Calculated properties

1. chalcopyrite CuInS2: r2SCAN density 4.75 g/cm³, energy above competing phases -42 meV/atom, cohesive energy 3.69 eV/atom [expt.: density = 4.75 g/cm³ (chalcopyrite)]
2. Fe3CoAl4 (space group No. 123), nonmagnetic calculation: r2SCAN volume 11 Å³/atom
3. MnSi31B16P16 (space group C2): r2SCAN formation energy -0.2 eV/atom
4. Ti5Si3 (space group No. 193): PBEsol density 4.47 g/cm³, energy above competing phases -38 meV/atom, states at Fermi level 0.53 per eV per atom [expt.: density = 4.36 g/cm³ (hexagonal)]
5. BaCrO4 (space group No. 62): r2SCAN+rVV10 volume 15 Å³/atom [expt.: volume = 15.38 Å³/atom (diffraction)]
6. RbLiCdO2 (space group No. 12): r2SCAN bulk modulus 52 GPa
7. PrAgAl (space group No. 44): r2SCAN shear modulus 30 GPa, Young's modulus 79 GPa
8. Na3AuO (space group No. 221): r2SCAN volume 19 Å³/atom
9. Hf3ZrO8 (space group No. 121): r2SCAN shear modulus 63 GPa, Young's modulus 171 GPa
10. beta-HfMo2O8: r2SCAN elongation of the equilibrium shape 1.24, flatness of the equilibrium shape 1.098, share of the equilibrium shape on its main form of face 48 %, mean surface energy of the equilibrium shape 0.60 J/m², formation energy of a 5 nm particle -2.482 eV per atom, sphericity of the equilibrium shape 0.88
11. Ni5Pt2 (space group No. 12): r2SCAN bulk modulus 225 GPa
12. zircon-type ScAsO4 (space group I41/amd): HSE06 with spin-orbit coupling where it matters, at 300 K density-of-states mass of the electrons in HSE06 0.55 mₑ
13. RuAs (space group Pnma): r2SCAN magnetic moment 0.0 μB/atom
14. orthorhombic SrNbO3(121): r2SCAN work function 2.6 eV
15. HgIn4Te3(10-1) (space group No. 13): r2SCAN+rVV10 work function 4.3 eV
16. LiCuO (space group No. 139): an optimally tuned hybrid (PBE-based) tuned share of exact exchange at short range 25.3 %, spread of the Wannier function that it's tuned on 1.04 Å²
17. Zr3Mn4Si4(121) (space group No. 71): r2SCAN surface energy 1.7 J/m2
18. MnAl2(001) (space group No. 123): r2SCAN work function 4.2 eV
19. InNb3O9 (space group No. 4), neutral O vacancy defect, in the oxygen-rich limit: r2SCAN formation energy 4.5 eV
20. La2IrO6 (space group P212121): r2SCAN magnetic moment 0.0 μB/atom
21. SrZn2As2 (space group Pnma): r2SCAN volume 22 Å³/atom
22. KNa2BN2 (space group I4/mmm), (101) surface: r2SCAN+rVV10 surface energy 0.6 J/m2
23. Cu2SiTe3 (space group No. 9): r2SCAN shear modulus 29 GPa, Young's modulus 74 GPa
24. BaCaGe (space group No. 62): r2SCAN volume 33 Å³/atom